Simulation summary

r2SCAN predicts that Zr5Ru19P12 [P-62m] (no spin) has a bulk modulus B0 of 250 GPa.
HSE06 predicts that BaSnS2 [P2_1/c] has a magnetic moment of 0.00 μB/atom.
diffusion Monte Carlo on cohesion (with LDA's fixed nodes) gives SbAsTe3 [C2/m] a DMC cohesive energy of 2.58 eV/atom.
HSE06 gives Os2Ge3 [P-4c2] a theoretical bandgap energy of 1.38 eV.
vdW-DF-cx gives Bi2Ge2Se5 [P-3m1] a V/N of 25.4 Å^3/atom.
r2SCAN gives the (100) face of BaAl4Se7 [Pc] (remark: may be polar) a surface energy per unit area of 0.48 J/m^2.
r²SCAN+U+rVV10 predicts that orthorhombic lanthanum orthoferrite has a highest magnetic moment on any atom of 3.92 μ_B, a μ0M of 0.00 T and an energetic preference for ferromagnetism over the lowest-lying alternative ordering of -246 meV per magnetic atom. As measured, it has an ordered moment of 4.6 μB (orthorhombic perovskite, for Fe) and a saturation magnetisation of 0.00829 T (orthoferrite (perovskite), 298 K, weak net moment of canted antiferromagnet).
r²SCAN+rVV10 predicts that NaZn2GaSe4 [I-42m] has a V/N of 24.3 Å^3/atom.
r2SCAN gives Er2Ni2Al [Immm] a V/N of 18.0 Å^3/atom.
r2SCAN gives SrCuZn2Ge [I4mm] a V/N of 19.1 Å^3/atom.
r²SCAN+rVV10 gives orthorhombic antimony triselenide a formation enthalpy of -0.29 eV/atom. In experiments on it, the formation enthalpy is -127.7 kJ/mol, or -0.2647 eV/atom (298 K).
r2SCAN gives the (001) face of monoclinic aluminium niobate [C2/m] a surface energy per unit area of 0.89 J/m^2.
HSE06 gives δ-Y2S3 [P21/m] a theoretical direct gap Eg^dir of 2.35 eV. When it is measured, the band gap is 2.58 eV (monoclinic).
r2SCAN predicts that Cu2InAlSe4 [I-4] has a bulk modulus B0 of 66 GPa.
r2SCAN gives MgHgZn2S4 [I-42m] a ρ_calc of 4.62 g/cm3, an energy above the convex hull of competing phases of 30 meV per atom and a cohesive energy per atom of 3.04 eV/atom.
r2SCAN gives Zr8Bi [Cmcm] a formation enthalpy of -0.05 eV/atom.
r²SCAN+U gives vanadium dioxide(M1) [P2_1/c] a formation enthalpy of -2.46 eV/atom. As measured, it has a formation enthalpy of -341.1 kcal/mol for V2O4, or -2.465 eV/atom (α, 298 K).
r2SCAN gives the (001) face of Fe13Co2 [C2/m] a surface energy per unit area of 2.46 J/m^2.
r²SCAN+U predicts that Ca2YMn3O9 [Pnma] (remark: the magnetic order is undecided) has a magnetic moment of 0.67 μB/atom.
PBEsol predicts that half-Heusler YNiSb (element: Y) (remark: with PBEsol standing in) has a mean shielding of ⁸⁹Y of 1241 ppm.
r2SCAN predicts that HfTiSb [Pnma] has a V/N of 20.2 Å^3/atom.
the RPA on the spins' coupling (on r²SCAN+U's orbitals) predicts that Rb3MnO3 [P21/c] has an E_AFM − EFM (RPA) of -38 meV per magnetic atom.
r2SCAN predicts that Cs3IrO4 [I4/mmm] has a bulk modulus B0 of 34 GPa.
r2SCAN gives ZrMoN2 [Pnma] a bulk modulus B0 of 292 GPa.
r2SCAN predicts that NaTl2ScF6 [Fm-3m] has a V/N of 15.8 Å^3/atom.
r²SCAN+rVV10 predicts that Zn5TeSe4 [I-4] has a modulus of elasticity in shear of 29 GPa and a Young's modulus E of 75 GPa.
r2SCAN gives the (10-10) face of Mg2In [P-62m] a workfunction of 3.93 eV.
r2SCAN predicts that ZrIr [Cmcm] has a modulus of elasticity in shear of 70 GPa and a Young's modulus E of 188 GPa.
r²SCAN+rVV10 gives BaSn3S4 [Pm] a ρ_calc of 4.89 g/cm3, an energy above the convex hull of competing phases of 43 meV per atom and a cohesive energy per atom of 4.11 eV/atom.
r²SCAN+rVV10 predicts that Ge2As2Te5 [P-3m1] has a magnetic moment of 0.00 μB/atom.
r²SCAN+U gives Cu2NiO3 [Pmmn] a highest magnetic moment on any atom of 1.66 μ_B, a μ0M of 0.00 T and an energetic preference for ferromagnetism over the lowest-lying alternative ordering of -81 meV per magnetic atom.
the relaxation of a second structure type (r²SCAN+rVV10) predicts that LaPdBi [F-43m] has a DFT band gap in the PbFCl-type structure of 0.00 eV.